DFT results

| compound | space group | case | measured | method | remark | result |
|---|---|---|---|---|---|---|
| EuCr4Al8 | I4/mmm | - | - | PBE+U | - | highest spin magnetic moment among all atomic sites 6.670 μ_B |
| RuNi | P-3m1 | - | - | PBE | - | electronic density of states near the Fermi level (within about 0.2 eV) 1.507 states/eV per atom; Fermi velocity averaged over the Fermi surface 2.668 10⁵ m/s; Drude plasma energy ħω_p averaged over directions 5.842 eV; free-carrier plasma energy in the ab plane 5.811 eV; c-axis Drude plasma frequency 5.903 eV; direction-averaged resistivity scaling figure of merit (ρ_0λ) 5.528 10⁻¹⁶ Ω m² |
| TaSn | P63mc, #186 | - | - | PBEsol | - | crystallographic density D_x 10.53 g/cm^3; mean NN distance 2.815 Å; lattice parameter a 4.264 Å; length of lattice vector c 12.00 Å; mean distance between the tantalum site and the 4 closest atoms 2.804 Å |
| GeZrO4 | Cmmm, #65 | under uniaxial strain of +1% in the [010] direction | - | PBEsol | - | longest Ge bond length in the first coordination shell 1.965 Å; average transverse strain -0.066 % |
| CoSi (cobalt monosilicide) | P4/mmm, #123 | - | CoSi (P213): density = 6.56 g/cm³ (300 K) | PBEsol | - | crystallographic density D_x 6.868 g/cm^3; mean NN distance 2.395 Å; lattice parameter a 2.677 Å; length of lattice vector c 2.936 Å; mean distance between the silicon site and the 12 closest atoms 2.489 Å |
| Ti3NiSi4 | Pm, #6 | +1% isotropic strain within the (001) plane | - | PBEsol | - | lattice parameter a 4.990 Å; b 3.907 Å; length of lattice vector c 5.819 Å; crystallographic density D_x 4.745 g/cm^3; mean NN distance 2.439 Å; shortest Ti–neighbor distance in the first coordination shell 2.507 Å |
| In3CuS3Te2 | P-62m, #189 | - | - | PET-OMAD-S (machine-learned potential) | - | lowest optical phonon frequency at Γ (imaginary shown as negative) -76.40 1/cm |
| lonsdaleite (C) | P63/mmc | - | volume = 5.56 Å³/atom (diffraction) | LAK | - | mean atomic volume 5.7 Å³ per atom |
| tetragonal perovskite strontium hafnate | - | - | - | r2SCAN | - | mean atomic volume 13.6 Å³ per atom |
| Cd4SSe2Te | Cm, #8 | - | - | HSE06@PBE | - | calculated energy gap 1.10 eV |
| Ta3W2Pt5 | P4/mmm, #123 | - | - | TPSS | - | electronic density of states near the Fermi level (within about 0.2 eV) 0.697 states/eV per atom |
| Hg4SeTe2S | P1, #1 | - | - | PBEsol | - | configurational energy relative to the ordered Pm structure containing 46% unlike pairs 4.700 meV atom⁻¹ |
| La2Mn3Ir3Ge4 | P2/m, #10 | -1.5% isotropic strain within the (001) plane | - | MACE-MPA-0 (machine-learned potential) | - | E_strained − E_unstrained 5.029 meV atom⁻¹; mean in-plane normal stress in the tension-positive convention -3.142 GPa |
| SnGeSi12 | R3m, #160 | +1.5% isotropic strain within the (0001) plane | - | PBEsol | - | E_strained − E_unstrained 5.476 meV atom⁻¹; mean in-plane normal stress in the tension-positive convention 2.693 GPa |
| Y3InAlN5 | Cm, #8 | - | - | r2SCAN | - | mean distance between the yttrium site and the 6 closest atoms 2.410 Å |
| Cu4OS | P-43m, #215 | under uniaxial strain of -2% in the [111] direction | - | PBEsol | doubtful | mean high-frequency relative permittivity 9.962; n_avg (long-wavelength limit, mean over directions) 3.156 |
| MgCdAl4O8 | F-43m, #216 | - | - | WC | - | mean atomic volume 10.1 Å³ per atom |
| wurtzite-derived magnesium germanium nitride | - | under uniaxial strain of +2% in the [010] direction | - | PBEsol | - | longest Ge bond length in the first coordination shell 1.878 Å; average transverse strain -0.666 % |
| CoMnNi | P3m1, #156 | - | - | SevenNet-0 (machine-learned potential) | - | ΔE_f 0.11 eV per atom |
| PdSeS | P21/c | -1% uniaxial strain along [001] | - | rev-vdW-DF2 | - | lattice parameter a 5.732 Å; b 7.696 Å; length of lattice vector c 5.596 Å; crystallographic density D_x 5.851 g/cm^3; mean NN distance 2.300 Å; shortest S–neighbor distance in the first coordination shell 2.133 Å |
| NiSi3P4 | I-42m | +1.5% biaxial strain in the (110) plane, other dimensions held | - | PBEsol | - | mean NN distance 2.209 Å; shortest P–neighbor distance in the first coordination shell 2.160 Å; longest P bond length in the first coordination shell 2.309 Å |
| wurtzite zinc telluride | - | - | ZnTe (cubic ZnS type, F-43m): bulk modulus = 51 GPa (mean cation polyhedral modulus, equals crystal's by symmetry) | PET-MAD-S 1.6+D3(BJ) (machine-learned potential) | - | B_0 50 GPa |
| YScInN3 | Cmmm, #65 | - | - | rSCAN | - | m_e* 0.14 m_0 |
| Ga7Te10 | R32 | - | - | LDA | - | direction-averaged hole mass m_h (harmonic mean) 1.925 m_0 |